Simulation summary

* Al2BP2As (P3m1), -1.5% biaxial strain in the (10-10) plane: evGW0@r2SCAN computed E_gap 1.80 eV
* IrSn2 (Fm-3m): mBEEF atomic volume 21.0 A^3/atom [experiment: volume = 21.22 Å³/atom (diffraction)]
* RbMg4SbBi2 (P4/mmm): DFT-PBEsol lowest zone-centre optic mode frequency (negative when imaginary) 42.45 cm⁻¹
* NaS (P-6m2): DFT-PBEsol atomic volume 22.1 A^3/atom [experiment: NaS (R-3m): volume = 26.23 Å³/atom (diffraction)]
* HfZrPtS6 (P3m1), +0.75% biaxial strain in the (0001) plane: rVV10 lowest zone-centre optic mode frequency (negative when imaginary) 23.27 cm⁻¹
* ordered Sc0.4In0.4Al0.2N (R3m): PET-OMat-S (machine-learned potential) (remark: without LO-TO splitting) ω_max(Γ) 642 cm⁻¹
* lautite (CuAsS) (Pnma): DFT-PBEsol incompressibility 79 GPa
* Au7Sn (Fm-3m), on the lattice of Pt7Sn: HSE12s computed E_gap 0.00 eV
* ZnTe (I4/m): MACE-MPA-0 (machine-learned potential) atomic volume 35.8 A^3/atom [experiment: ZnTe (F-43m): volume = 28.22 Å³/atom (diffraction)]
* SrWS4 (I41/a): DFT-r2SCAN atomic volume 26.5 A^3/atom
* BaSrMgMoO6 (F-43m): DFT-PBEsol Debye characteristic temperature from elastic data 536.8 K
* IrRhAgGa (F-43m): PET-OMAD-S (machine-learned potential) lowest zone-centre optic mode frequency (negative when imaginary) 133.6 cm⁻¹
* KIrSe2 (R3m): DFT-r2SCAN atomic volume 23.1 A^3/atom
* BaAuIn2Ge (I4mm), on the lattice of BaAuAl2Ge: DFT-r2SCAN near-Fermi-level density of states (DOS, window half-width ≈ 0.2 eV) 0.254 states/eV per atom, ħω_p (directional average) 4.367 eV, ω_p (basal plane) 5.029 eV, ħω_p,c 2.572 eV, ρ_0λ averaged over transport directions 21.77 10⁻¹⁶ Ω m², basal-plane resistivity scaling figure of merit (ρ_0λ) 16.83 10⁻¹⁶ Ω m²
* Zr2Se (P63/mmc), +0.5% biaxial strain in the (11-20) plane: DFT-HSE06 computed E_gap 0.00 eV
* Al3P2As (Pmn21): DFT-PBEsol polycrystalline longitudinal sound velocity 7.028 km/s, transverse acoustic velocity v_T in polycrystalline form 3.926 km/s, Debye characteristic temperature from elastic data 469.8 K
* Pd3SeS5 (P3m1): r2SCAN+D3(BJ) computed E_gap 0.00 eV
* ordered In0.25Al0.75P0.75As0.25 (Amm2), at 0.5 GPa: DFT-r2SCAN lowest zone-centre optic mode frequency (negative when imaginary) 61.90 cm⁻¹, orientation-averaged phonon thermal conductivity at 300 K 31.88 W/mK, κ_l,avg (300 K, no isotope scattering) 31.93 W/mK
* Mg2PbS3 (P-3m1): DFT-r2SCAN electron effective mass m* 0.42 m₀
* L10 AuCu (P4/mmm), +2% uniaxial strain along [100], other dimensions held: DFT-r2SCAN (remark: doubtful) strain energy per atom 3.066 meV per atom
* La6BiSe12 (R-3): DFT-PBEsol atomic volume 30.2 A^3/atom
* Sr2PdCuP2 (P-6m2): DFT-HSE06 atomic volume 21.5 A^3/atom
* ordered Ba0.5Ca0.5F (R-3m), +1.6% uniaxial strain along [11-20], other dimensions held: DFT-HSE06 computed E_gap 0.00 eV
* BaLuO6I (P312): MACE-MPA-0 (machine-learned potential) atomic volume 17.1 A^3/atom